At the HSE06 hybrid DFT level, Ga2ZnZr [P4/mmm, No. 123] shows a calculated band gap of 0.00 eV.

According to WC, ordered Ba0.5Sr0.5AgZn [P-3m1, No. 164] has a calculated band gap of 0.00 eV.

According to DD-RSH-CAM, ordered ZnSiP0.5As1.5 [C2, No. 5] has a calculated band gap of 1.82 eV.

Measurements on ZrSSe (P-3m1) find a band gap of 1.46 eV (single crystal, n-type, approximate). At the DD-r2SCANH level, ZrSSe [P2_1/m, No. 11] (+0.75% biaxial strain parallel to (100)) shows a calculated band gap of 1.60 eV.

According to DFT-LDA, AgPS [Pnma] (at 3 GPa) has a calculated band gap of 0.00 eV.

When YInO3 (P63cm) is measured, the band gap is 3.8 eV (powder, diffuse reflectance edge). At the DFT (PBEsol) level, hexagonal yttrium indium oxide [P6_3cm, No. 185] shows a calculated band gap of 2.12 eV.

When unstrained CrSiTe3 (layered rhombohedral R-3) is measured, the band gap is 0.4 eV (single crystal, 300 K, UV-visible absorption). According to MS1, CrSiTe3 (chromium silicon telluride) [R-3, No. 148] (+0.8% [1-100] uniaxial strain) has a calculated band gap of 0.87 eV.

According to TM, Al4NiGe [P4/mmm, No. 123] has a calculated band gap of 0.00 eV.

At the HSEsol level, Al3Hg3Sb3SO2 [Cm, No. 8] shows a calculated band gap of 0.94 eV.

According to HSE06 hybrid DFT, ZnSrBaP2 [Cmc2_1, No. 36] has a calculated band gap of 1.34 eV.

According to HSE06 hybrid DFT, CuLaS2 [P3m1, No. 156] has a calculated band gap of 2.57 eV.

According to PBEsol+SOC, Au2Ta [P6/mmm, No. 191] has a calculated band gap of 0.00 eV.

At the HSE06 hybrid DFT level, SnPdSe3 [C2/m, No. 12] shows a calculated band gap of 1.43 eV.

At the HSE06 hybrid DFT level, Y2LaO4I [P4/mmm, No. 123] shows a calculated band gap of 3.39 eV.

At the HSE06 hybrid DFT level, ScSbO4 [Cmmm, No. 65] shows a calculated band gap of 3.38 eV.

According to DFT (PBEsol), GaBaPO [P3m1, No. 156] has a calculated band gap of 1.59 eV.

At the HSE06 hybrid DFT level, Al4GaZn3Fe4 [Imm2, No. 44] shows a calculated band gap of 0.00 eV.

At the B3PW91 level, Rb3SeO4F [P-43m, No. 215] shows a calculated band gap of 6.33 eV.

At the HSE06 hybrid DFT level, NiRuSr [Imma, No. 74] shows a calculated band gap of 0.00 eV.

According to HSE06 hybrid DFT, ZnHg3Se2Te2 [Cmm2] has a calculated band gap of 0.35 eV.

According to r2SCAN+D3(BJ), Sn3ZrS8 [R-3m, No. 166] has a calculated band gap of 0.81 eV.

According to SCAN, Al3CuAuNiZr3 [P-6, No. 174] has a calculated band gap of 0.00 eV.

According to r2SCAN+D3(BJ)-ATM, Ga4ZnP4S [R3m, No. 160] has a calculated band gap of 1.83 eV.

At the HSE06 hybrid DFT level, ordered Hg0.25Zn0.75S0.25Se0.75 [Cm, No. 8] shows a calculated band gap of 1.55 eV.